Calculated properties

Q: What does DFT (r2SCAN) give for In₄GeSb₂Te in I-42m, tetragonal?
A: The net magnetization is 0.00 μB/atom.

Q: What does r²SCAN, Reuss's bound at 300 K give for KLiTe in P4/nmm, tetragonal?
A: The bulk modulus (Reuss bound) at 300 K calculated with r²SCAN is 18.6 GPa.

Task: estimate the DFT (r2SCAN) result for Ag₄TeSe₂ in P1, triclinic.
Answer: ΔE_f -0.08 eV atom⁻¹

Task: estimate the the RPA on the bulk modulus (on r²SCAN's orbitals) result for AlSiCN in Pmc2₁, orthorhombic.
Answer: bulk modulus in the random-phase approximation 213.9 GPa

Q: What does AFQMC on cohesion (with the RPA's size correction) give for ordered Mg₀.₅Cd₀.₅Te in P-4m2, tetragonal?
A: The AFQMC cohesive energy is 2.679 eV atom⁻¹ and the relative correlation contribution to the cohesive energy is 36 %.

Task: estimate the DFT (r2SCAN) result for ScIn₃S₆ in R3, rhombohedral.
Answer: ΔE_f -1.09 eV atom⁻¹

Q: What does DFT (r2SCAN) give for ordered HgSn₀.₅Si₀.₅P₂ in I-4, tetragonal?
A: The D_calc is 6.00 g/cm3, the ΔE vs. competing phases is 16 meV per atom and the atomization energy per atom is 2.86 eV atom⁻¹.

Q: What does r²SCAN+U+rVV10 give for Fe(OH)₂ in P-3m1, trigonal?
A: The bulk modulus K is 64 GPa.

Q: What does a photovoltaic cell's simulation (drift-diffusion, with HSE06's gap and AMSET on r²SCAN's bands) give for SbSiTe₃ in R-3, rhombohedral?
A: The PCE under solar illumination is 4.11 %, the fill factor under solar illumination is 51 %, the I_sc per watt of incident sunlight is 430 mA/W and the open-circuit voltage under solar illumination is 0.19 V.

Q: What does DFT (r2SCAN) give for the Mg₂Au₃Ga(11-20) surface in P-3m1, trigonal?
A: The work function Φ is 4.31 eV.

Q: What does r²SCAN+U give for ordered Ba₀.₅Sr₀.₅Fe₂O₄ in P-31m, trigonal?
A: The atomic volume is 14.9 Å³ per atom.
As measured, it has a volume of 14.88 Å³/atom (diffraction).

Q: What does DFT (r2SCAN) give for Ta₂Si in I4/mcm, tetragonal?
A: The modulus of rigidity (G) is 125 GPa and the Young's modulus E is 317 GPa.